r2SCAN+SOC gives BiInN$_{2}$Ti$_{4}$ (#187) a density of states within about 0.2 eV of the Fermi level of 0.636 states/eV per atom.

r²SCAN gives Ag$_{2}$InO$_{4}$Sc (#164) a calculated band gap of 1.26 eV.

r2SCAN+SOC predicts that In on the Sc site in ScSnTe (#129) (sublattice concentration 1/8) has a density of states within about 0.4 eV of the Fermi level of 0.480 states/eV per atom.

DD-r2SCANH gives antiferrodistortive O$_{3}$SrTi a calculated widest gap near the Fermi level of 3.876 eV and a calculated gap between filled and empty levels of 3.876 eV. As measured, O3SrTi (I4/mcm) has a band gap of 3.26 eV (perovskite, single crystal, 3 K, optical absorption).

r²SCAN gives Au on the Al site in wurtzite AlN (sublattice concentration 1/36) a substitution energy of 8.66 eV.

OFR2 gives Fe$_{4}$WZn (#216) a density of states within about 0.4 eV of the Fermi level of 0.742 states/eV per atom, a spin polarisation near the Fermi level of 3.65 % and a largest spin moment on one atom of 1.871 μB.

r²SCAN gives neutral N in an interstitial position in In$_{2}$Pd$_{9}$Y (#123) (supercell of 24 atoms) a largest shift of a host atom of 0.116 Å.

HSE12s predicts that Cl substituting for Se in Hf4SnC2Se (P-6m2) (1 in 4) has a density of states within about 0.4 eV of the Fermi level of 0.259 states/eV per atom.